Simulation summary

Calculations on MgNa2Se4Sn [I-4, no. 82] (under an applied pressure of 1 GPa) with DFT (PBEsol) yield a static dielectric constant of 10.
With r²SCAN+D3(BJ), we obtain for GeHfO4 [I-4m2, no. 119] a calculated band gap of 3.7 eV.
With PET-OMat-S (machine-learned potential), we obtain for Zr3RuZn2 [P4/mmm] a lowest optical phonon at the zone centre (negative if imaginary) of 78.93 cm⁻¹.
With DFT (r2SCAN), we obtain for In2Mg3Se6 [R3, no. 146] an elastic Debye temperature of 209.9 K.
With r²SCAN+D3(BJ), we obtain for Cl2HfS2 [P-1, no. 2] (remark: doubtful) an electron effective mass of 2.67 electron masses.
Calculations on wurtzite AsGa with hybrid DFT (HSE06) yield a lattice constant a of 4.007 Å, a lattice constant c of 6.599 Å, a density of 5.236 g/cm³, a mean distance to the nearest neighbour of 2.458 Å, a shortest distance from As to its first shell of neighbours of 2.458 Å and a longest distance from As to its first shell of neighbours of 2.469 Å. Measurements on it find a = 3.989, c = 6.564 Å (powder). Measurements on AsGa (zincblende, F-43m) find a density of 5.316 g/cm³ (300 K).
With DFT (LDA), we obtain for HgZn2Te3 [P3m1] (remark: without LO-TO splitting) a highest zone-center phonon of 195 cm⁻¹.
Calculations on Al2Rh [Cmcm, no. 63] with DFT (LDA) yield a formation energy of -0.8 eV per atom.
With DFT (PBEsol), we obtain for CsNdO2 [R-3m, no. 166] (under an applied pressure of 4 GPa) a largest spin moment on one atom of 2.863 μB.
With DFT (r2SCAN), we obtain for rutile-type IrO2 a volume of 11 Å³ per atom. In the lab, it shows a volume of 10.68 Å³/atom (diffraction).
Calculations on Au2CSc2 [R-3m, no. 166] with vdW-DF-cx (remark: doubtful: it includes the strain energy of another functional's geometry) yield a formation energy of -0.6 eV per atom.
With DFT (PBEsol), we obtain for Au5Y [P6/mmm, no. 191] a density of states within about 0.2 eV of the Fermi level of 0.412 states/eV per atom, a shear modulus (Hill average) of 37.58 GPa, a Young's modulus (Hill average) of 103.5 GPa, an elastic constant C11 of 213.2 GPa, an elastic constant C12 of 111.9 GPa and an elastic constant C13 of 98.69 GPa.